Simulation summary

compound & symmetry & functional & atomic volume [Å³ per atom] & observed \\
\hline
Cs₂Cu₂TiSnO₆ & P2/c, #13 & r2SCAN+rVV10 & 19.2 & - \\
SrBON & P2₁/c, #14 & DFT (r2SCAN) & 12.8 & volume 12.76 Å³/atom (diffraction) \\
Tl₂Ba₂₁F₄₈ & Immm, #71 & DFT (r2SCAN) & 19.4 & - \\
LiZrPd & P4/nmm & DFT (r2SCAN) & 17.5 & - \\
TiV2O4 & Fd-3m & DFT (r2SCAN) & 10.8 & - \\
Rb2YHfO3N & Cmce & r2SCAN+rVV10 & 16.1 & - \\
Cr₃PtN & P1̄, #2 & DFT (r2SCAN) & 12.1 & - \\
La₂₃EuCu₂₃ZnBi₃₂ & P1, #1 & r2SCAN+rVV10 & 25.2 & - \\